Computed values

orthorhombic Ta2SnTe4 [Imm2, No. 44] by SOGGA => ΔEf -0.27 eV atom⁻¹
cubic krypton [Fm-3m, No. 225] by optB86b-vdW => CBM effective mass 0.46 m_0 [observed: Kr (solid, Fm-3m): electron mass 0.5 m_e (from Wannier series of methyl iodide impurity, impurity absorption spectra)]
monoclinic In2AlF6 [C2/m, No. 12] by mBEEF => near-Fermi-level density of states (DOS, window half-width ≈ 0.2 eV) 0.054 states/eV per atom
Sr2IrO4 [I4/mmm] by DFT-HSE06 => volume 13.7 Å³ per atom [observed: Sr2IrO4 (I41/acd): volume 13.89 Å³/atom (diffraction)]
cubic Pb2CoPO6 [Fm-3m, No. 225] by DFT-PBEsol => near-Fermi-level density of states (DOS, window half-width ≈ 0.2 eV) 0.442 states/eV per atom, spin polarisation near the Fermi level -90.53 %, polycrystalline shear modulus in the Voigt-Reuss-Hill approximation 62.39 GPa, E_VRH 167.3 GPa, second-order elastic constant C11 215.5 GPa, second-order elastic constant C12 154.5 GPa
trigonal Al2B2P3As [P3m1, No. 156] by OFR2 => ΔEf -0.21 eV atom⁻¹
monoclinic Hf2TaS4Se2 [Cm, No. 8] by rev-vdW-DF2 => ⟨d⟩ from the Ta site to its 6 NNs 2.509 Å
rhombohedral ordered KGaS1.5Se0.5 [R3m, No. 160] by rev-vdW-DF2 => ΔEf -0.62 eV atom⁻¹